First-principles data

formula	space group	case	method	remark	calculated lowest direct bandgap [eV]	measured
zircon-type scandium phosphate	#141	+1% (001) biaxial strain	WC	-	4.660	-
GaPO₄ (gallium phosphate)	#82	with the lattice vectors of AlPO₄	HSE	-	6.677	unstrained GaPO4 (P3121): band gap 7.1 eV
SnPb₄SSe₄	#107	uniaxial [100] strain of +0.5%	r²SCAN+rVV10	doubtful: the gap is so narrow that the bands may be crossed or inverted	0.183	-
portlandite (CaH₂O₂)	-	+4.5% (0001) biaxial strain, out-of-plane dimension fixed	LDA	-	3.638	-
ordered Sc₀.₈In₀.₂N	#166	-	TPSS	-	1.469	-
cubic perovskite LAO	-	-1.5% (001) biaxial strain	HSE06@PBE	-	5.134	unstrained LaAlO3 (R-3c): band gap 5.6 eV (single crystal, optical measurement)
HfSSe	-	freestanding sheet	vdW-DF2	-	1.008	-
lithium niobium sulfide (Li₃NbS₄)	#215	with the lattice vectors of Li₃CrS₄	HSEsol	-	4.016	-
MgTe (magnesium telluride)	#216	-	HSE	-	3.091	band gap 3.6 eV
ordered AlAs₀.₅Sb₀.₅	#115	+3% (001) biaxial strain	GW (G0W0@PBE)	-	1.131	-
Mg3Cd5O8	Pm	-	HSE06@PBE	-	1.901	-
ordered Mg₀.₅Zn₀.₅O	#166	+2% (0001) biaxial strain	GW (G0W0@PBE)	-	4.201	Mg0.5Zn0.5O (alloy, P63mc): band gap 4.5 eV (film)
defect chalcopyrite zinc indium selenide	-	+1% (001) biaxial strain	GGA-PBEsol	-	0.949	unstrained ZnIn2Se4 (thiogallate, I-4): smallest direct gap 1.82 eV (300 K, optical)
NaCl-type calcium selenide	-	uniaxial [111] strain of -1.2%	GW (G0W0@PBE)	-	4.582	unstrained CaSe (NaCl structure, Fm-3m): smallest direct gap 4.9 eV (2 K, at X)
tin lead zirconium oxide (SnPbZr₂O₆)	#25	-	GGA-PBEsol	-	1.729	-
MgSiO3	Ibam	-	mBJ	-	7.502	MgSiO3 (enstatite, Pbca): band gap 8.8 eV (300 K, normal-incidence specular reflectance)